DFT results

r2SCAN+SOC predicts that ZrTe (space group P-6m2) (+2.4% uniaxial strain along [0001], other dimensions held) (remark: doubtful) has a density of states within about 0.2 eV of the Fermi level of 0.139 states/eV per atom.
PBE+D3 gives Ca3NSb (space group Pm-3m) (+3.6% uniaxial strain along [001], other dimensions held) a computed smallest direct gap of 0.300 eV.
PBEsol gives rock-salt titanium nitride (space group Fm3̄m, #225) (at 4.5 GPa) a lattice constant a of 4.184 Å, a density of 5.612 g/cm³, a mean distance to the nearest neighbour of 2.092 Å, a shortest distance from Ti to its first shell of neighbours of 2.092 Å, a longest distance from Ti to its first shell of neighbours of 2.092 Å and a change in volume of -1.443 %. Measurements on TiN (Fm-3m) at ambient pressure find a = 4.23 Å. Measurements on TiN (face-centred cubic, Fm-3m) at ambient pressure find a density of 5.43 g/cm³.
PBEsol gives TaP (space group P63/mmc) (on the lattice of VP) a phonon-limited resistivity at 300 K of 15.5 μΩ cm. When unstrained TaP (I41md) is measured, the resistivity is 77.98 μΩ cm (single crystal, in the basal plane, 300 K, dc transport in a PPMS).
rigid-ion Morse (force field) predicts that cassiterite (tin dioxide) (-3% biaxial strain in the (001) plane, other dimensions held) (remark: without LO-TO splitting) has a highest zone-center phonon frequency of 951 cm-1. As measured, unstrained SnO2 (rutile, P42/mnm) has a highest zone-centre phonon of 776 cm⁻¹ (single crystal, B2g, Raman).
SevenNet-0 (machine-learned potential) predicts that calcium zinc oxide (CaZnO₂) (space group I4₁/amd, #141) has a volume of 12.2 Å³/atom.
GLLB-SC predicts that GeC (space group R-3m) has a mean electron effective mass of 0.31 m_e.
r²SCAN gives hcp Re (space group P63/mmc) (at 5 GPa) a phonon-limited resistivity at 300 K of 13.9 μΩ cm. As measured, Re (P63/mmc) at ambient pressure has a resistivity of 19.3 μΩ cm (293 K, handbook value).
PET-OMAD-S (machine-learned potential) predicts that strontium gold silicide (SrAu₂Si₂) (space group I4/mmm, #139) has a bulk modulus of 93 GPa.
PBEsol predicts that NaCl-type barium telluride has a hole mass (harmonic mean over directions) of 0.364 m_e, a shear modulus (Hill average) of 17.87 GPa, a Young's modulus (Hill average) of 45.26 GPa, an elastic constant C11 of 78.74 GPa and an elastic constant C12 of 8.99 GPa.
LDA predicts that AlB₂N₃ (space group I4̄m2, #119) (+1% biaxial strain in the (100) plane) has a computed band gap of 2.94 eV.
SevenNet-0 (machine-learned potential) predicts that MgZnO2 (space group R-3m) has a volume of 9.9 Å³/atom.